FeCoAu2 (P4/mmm), compare: mixture | PBEsol | volume in PBEsol: 14.16 Å³ per atom | formation energy in PBEsol: 0.214 eV per atom | largest moment on an atom in PBEsol: 2.99 μB
Rb2K2ZrPo4 (P-42c) | r2SCAN | volume: 47.6 Å³/atom
Sr3GeO4 (Pa-3) | r2SCAN | magnetic moment: 0.00 μB/atom
Ti3RuC (P4/mmm) | r2SCAN | volume: 13.5 Å³/atom
NaFeCr4S8 (F-43m), start: HSE06 | spin-polarised G0W0@HSE06 (with r²SCAN+U's spin-orbit coupling added) | band gap by G0W0 from HSE06 with spin-orbit coupling: 1.89 eV | splitting of the conduction edge between the spins by G0W0 from HSE06 with spin-orbit coupling: 1.34 eV | margin from the conduction edge up to the lowest empty d level by G0W0 from HSE06 with spin-orbit coupling: 0.00 eV
Sc2TiCoPd8 (P4/mmm) | r2SCAN | formation energy: -0.74 eV/atom
Cs3RbPb2Sn2 (Cc) | r²SCAN+rVV10 | magnetic moment: 0.00 μB/atom
TaCo4Ge4 (P21) | r2SCAN | density: 9.41 g/cm³ | energy above competing phases: 83 meV/atom | cohesive energy: 4.85 eV/atom | states at Fermi level: 0.11 per eV per atom
PrEuTiO4 (Pc) | r²SCAN+U (remark: 4f moments left out; the magnetic order is undecided) | magnetic moment: 0.99 μB/atom
BaSrI4 (P21/m) | HSE06 | computed least direct gap: 4.32 eV
cubic In2O3 | r2SCAN | volume: 13.1 Å³/atom [expt.: volume = 12.94 Å³/atom (diffraction)]
LaAlTcO5 (C2/c) | r2SCAN | magnetic moment: 0.00 μB/atom